- ordered Ta0.5Nb0.5P (P-6m2): r²SCAN density of states N(E) averaged over approximately E_F ± 0.2 eV 0.161 states/eV per atom, mean magnitude of the group velocity on the Fermi surface 3.707 10⁵ m/s
- zinc-blende MgO: MACE-MPA-0 (machine-learned potential) mean atomic volume 12.2 Å³/atom; vs lab value: MgO (Fm-3m): volume 9.34 Å³/atom (diffraction)
- ordered CuS0.5Se0.5 (P3m1), -0.75% biaxial strain in the (0001) plane: BLYP density of states N(E) averaged over approximately E_F ± 0.4 eV 0.387 states/eV per atom, strain energy per atom 0.881 meV/atom, average in-plane stress (tensile positive) -0.916 GPa
- Ti2PbSrO6 (P4/mmm), +2.4% biaxial strain in the (001) plane: RPBE (remark: doubtful) harmonic mean of the directional hole effective masses 1.721 mₑ
- D022 Pd3Ta: r²SCAN mean atomic volume 15.2 Å³/atom; vs lab value: volume 15.01 Å³/atom (diffraction)
- Fe2P (P-62m): WC net magnetization 0.91 μ_B/atom; vs lab value: saturation moment per atom 0.98 μB (hexagonal)
- cotunnite-type ZrO2 (Pnma): TPSS (remark: doubtful: it includes the strain energy of another functional's geometry) energy difference ΔE with respect to the fluorite structure 13.99 meV/atom
- ordered Mg0.75Cd0.25O (Pm-3m), -2% biaxial strain in the (001) plane: GGA-PBEsol strain energy per atom 8.416 meV/atom, average in-plane stress (tensile positive) -6.408 GPa